Within HSE06 hybrid DFT, MgInCu3Ag (R3m) is found to have an E_form of -0.1 eV per atom.
Within HSE12s, TaCr2SiC4 (P3m1) (at 4.5 GPa) is found to have a magnetic moment per atom of 0.6 Bohr magnetons per atom.
Rb4AlGa3Si2Ge2 (Imm2) was studied in SCAN (remark: doubtful: it includes the strain energy of another functional's geometry), where its mixing enthalpy with respect to P-6m2 Rb2Ga2SiGe and P-6m2 Rb2Al2SiGe equals -0.344 meV per atom.
TaAuAl (P4/nmm) was studied in rMS-RPBEl (remark: doubtful: it includes the strain energy of another functional's geometry), where its E_form equals -0.3 eV per atom.
Within r2SCAN meta-GGA, MnSi2 (Fm-3m) is found to have an E_form of 0.0 eV per atom.
Lu2CN2O2 (P-3m1) was studied in DFT (PBEsol) (remark: without LO-TO splitting), where its highest Γ-point phonon frequency equals 2140 cm^-1.
HgS (R3m) was studied in vdW-DF-C09, where its volume equals 26 Å^3/atom. In experiments on HgS (F-43m), the volume is 25.05 Å³/atom (diffraction).
Within DD-r2SCANH, HfTiO4 (P21/m) is found to have a calculated E_g^dir of 4.782 eV.
InSH (P-6m2) (on the lattice of LaSH) was studied in HISS, where its electronic density of states near the Fermi level (within about 0.2 eV) equals 0.311 states/eV per atom and its mean Fermi velocity ⟨v_F⟩ equals 5.125 10⁵ m/s.
Within DFT (PBEsol), YZn2Si (Amm2) is found to have a lowest optical-branch frequency at the BZ center (negative for an imaginary mode) of 81.62 cm^-1.
Within DFT (PBEsol), Ru3Zn (Pmmm) is found to have a B_0 of 276 GPa.
Within DFT (PBEsol), HgInPTe (R3m) (+3% biaxial strain parallel to (10-10), zero out-of-plane strain) (remark: without LO-TO splitting) is found to have a highest Γ-point phonon frequency of 270 cm^-1.
Within r2SCAN meta-GGA, MoSi2-type Ti2Pd is found to have an electronic density of states near the Fermi level (within about 0.2 eV) of 0.590 states/eV per atom and a mean Fermi velocity ⟨v_F⟩ of 4.497 10⁵ m/s.
Ca3WO6 (C2/m) (+1.5% axial strain in the [100] direction) was studied in N12-SX, where its calculated E_g^dir equals 4.798 eV.
TiVW (I4mm) was studied in optB86b-vdW, where its volume equals 15 Å^3/atom.
Within MS2, In3NAsSb (P3m1) (-0.5% axial strain in the [1-100] direction) is found to have a calculated bandgap energy of 0.0 eV.
SrPdAuAg (I-4m2) (in the unit cell of CaPdAuAg) was studied in rev-vdW-DF2, where its calculated bandgap energy equals 0.0 eV.
Rb2TaCl3F (Immm) was studied in HSE06 hybrid DFT (remark: without LO-TO splitting), where its highest Γ-point phonon frequency equals 374 cm^-1.
Mo3Ag (Immm) was studied in SG4, where its volume equals 16 Å^3/atom.
Li2AgIrCl6 (P-3m1) was studied in r2SCAN meta-GGA, where its directionally averaged hole effective mass (harmonic mean) equals 2.144 m₀.
GaNbO4 (I41md) was studied in AM05, where its directionally averaged hole effective mass (harmonic mean) equals 1.964 m₀.
Nb2Ru (P-3m1) was studied in r2SCAN+rVV10, where its volume equals 16 Å^3/atom.
Within HISS, Sr2BaAl (P4mm) is found to have a B_0 of 16 GPa.
Within DFT-LDA, ZnAlCl4 (P-1) (remark: doubtful) is found to have a directionally averaged hole effective mass (harmonic mean) of 3.901 m₀.
YGeTe (P4/nmm) was studied in DFT (PBEsol), where its basal-plane resistivity scaling figure of merit (ρ_0λ) equals 11.40 10⁻¹⁶ Ω m², its ρλ product along [001] equals 24.12 10⁻¹⁶ Ω m², its Voigt-Reuss-Hill Poisson ratio ν_VRH equals 0.244, its longitudinal sound speed in the polycrystalline material equals 4.289 km/s, its aggregate shear-wave velocity V_S equals 2.497 km/s and its θ_D^el equals 284.9 K.
Within DFT (PBEsol), YNi2Zn (R-3m) is found to have a resistivity ρ at 300 K of 14 μΩ-cm.
SrPdO3 (C2/m) was studied in r2SCAN+D3(BJ)-ATM, where its E_form equals -1.6 eV per atom.
Within HSE06 hybrid DFT, Mn2RuC6P6 (P-31m) (remark: not the ground state) is found to have an elastic stiffness c44 of 6.28 GPa, a maximum local spin moment of 4.499 Bohr magnetons, a Voigt-Reuss-Hill Poisson ratio ν_VRH of 0.368, a longitudinal sound speed in the polycrystalline material of 3.499 km/s, an aggregate shear-wave velocity V_S of 1.601 km/s and a θ_D^el of 195.3 K.
NbSiC2 (R3m) was studied in r2SCAN meta-GGA, where its electronic density of states near the Fermi level (within about 0.2 eV) equals 0.445 states/eV per atom, its mean Fermi velocity ⟨v_F⟩ equals 3.362 10⁵ m/s, its ħω_p (directional average) equals 3.753 eV, its unscreened plasma energy in the basal plane equals 3.795 eV, its c-axis Drude plasma frequency equals 3.669 eV and its orientation-averaged ρλ product equals 14.51 10⁻¹⁶ Ω m².
Ba2P (Fm-3m) was studied in HSEsol, where its volume equals 36 Å^3/atom.
Sr4AsBiO (I4mm) was studied in MACE-MPA-0+D3(BJ) (machine-learned potential), where its B_0 equals 44 GPa.
Within HSE06 hybrid DFT, CsAsSTe (R3m) (remark: without LO-TO splitting) is found to have a highest Γ-point phonon frequency of 239 cm^-1.